GaCuS₂ (space group No. 156) by DFT-LDA → calculated band gap Eg 0.0 eV [lab value: GaCuS2 (phase not stated): band gap 2.5 eV (single crystal, approximate)]
NbGaS₂Se₂ (space group No. 10), on the lattice of GaVS2Se2 by PBE+D3(BJ) → calculated band gap Eg 0.0 eV
Hf₂ZrBa₃O₉ (space group No. 164) by DFT (r2SCAN) → calculated band gap Eg 4.0 eV
spinel Hf₃N₄ by HSE06@PBE → calculated band gap Eg 2.1 eV [lab value: Hf3N4 (I-43d): band gap 2.05 eV (soft X-ray absorption and emission spectroscopy)]
NaCu3O2 (space group R-3m), at 2.5 GPa by hybrid DFT (HSE06) → calculated band gap Eg 2.8 eV
Sn₃In₃ZrCa (space group No. 99) by DFT (PBEsol) → calculated band gap Eg 0.0 eV
Ge₂BiSbTe₅ (space group No. 160) by r2SCAN+rVV10 → calculated band gap Eg 0.3 eV
Hf3TiB4 (space group Cmmm), at 12 GPa by optB86b-vdW → calculated band gap Eg 0.0 eV
PbGeSSe (space group No. 31), +4.5% shear strain between [001] and [100] by RPBE → calculated band gap Eg 0.5 eV
Al₂NP (space group No. 156) by hybrid DFT (HSE06) → calculated band gap Eg 0.4 eV
SnGe3O8 (space group C2/m) by DFT-LDA → calculated band gap Eg 1.5 eV
NaLiBa2Bi2 (space group P-62m) by DFT (PBEsol) → calculated band gap Eg 0.4 eV
ZrC (space group No. 194), started as NiAs type by DFT (PBEsol) → calculated band gap Eg 0.0 eV
MoSSe (space group No. 186), +2.4% biaxial strain in the (0001) plane by GW (G0W0@PBE) (remark: doubtful) → calculated band gap Eg 1.1 eV [lab value: MoSSe (P3m1): band gap 1.96 eV (film, 1 layer, 13 K, scanning tunnelling spectroscopy)]
ordered ZrS₀.₂₅Se₁.₇₅, two-dimensional crystal, +1.5% biaxial strain in its plane by GFN1-xTB (tight binding) → calculated band gap Eg 0.7 eV
Sc₂SnTe₄ (space group No. 166), on the lattice of GeSc2Te4 by rVV10 → calculated band gap Eg 0.2 eV
HfO₂ (space group No. 61) by TPSS → calculated band gap Eg 4.5 eV [lab value: HfO2 (phase not stated): band gap 5.8 eV (approximate)]
SnGeSiN₄ (space group No. 6) by PBE0@PBE → calculated band gap Eg 3.4 eV
zinc blende AgI by GW (G0W0@PBE) → calculated band gap Eg 2.4 eV [lab value: band gap 2.8 eV (zincblende)]
Sn₂Cs₂Br₃I₃ (space group No. 47), -1.5% biaxial strain in the (001) plane by HSE06@PBE → calculated band gap Eg 0.7 eV [lab value: unstrained Sn2Cs2Br3I3 (alloy, Pm-3m): band gap 1.56 eV (diffuse reflectance)]
Al₂Ag₂SeS₃ (space group No. 5), +3% biaxial strain in the (001) plane, other dimensions held by HSE06@PBE → calculated band gap Eg 2.6 eV
InCuPCl (space group No. 24), +1% biaxial strain in the (001) plane by PBE+D3(BJ) → calculated band gap Eg 0.4 eV
In3Al2P3As2 (space group Imm2) by hybrid DFT (HSE06) → calculated band gap Eg 1.8 eV
MnCuSb (space group F-43m), on the lattice of MnPtSb by DFT (PBEsol) → calculated band gap Eg 0.0 eV [lab value: unstrained MnCuSb (F-43m): band gap 0 eV (a metal, no gap)]
BiSbS3, sheet by PW91 → calculated band gap Eg 0.9 eV
RbBr₂Cl (space group No. 123) by TPSS → calculated band gap Eg 1.9 eV
TiZrHf₂S₈ (space group No. 10) by hybrid DFT (HSE06) → calculated band gap Eg 1.1 eV
VNb₂TaC₂ (space group No. 8) by WC → calculated band gap Eg 0.0 eV
NbLi₇O₆ (space group No. 146) by HSEsol → calculated band gap Eg 5.2 eV
RbO₄I (space group No. 216), at 1.5 GPa by PBE0 → calculated band gap Eg 4.5 eV
Au2O3 (space group Fdd2) by PBE0@PBE → calculated band gap Eg 3.2 eV
vacancy-ordered double perovskite TiK₂Cl₆ (space group No. 225) by PBE0 → calculated band gap Eg 4.2 eV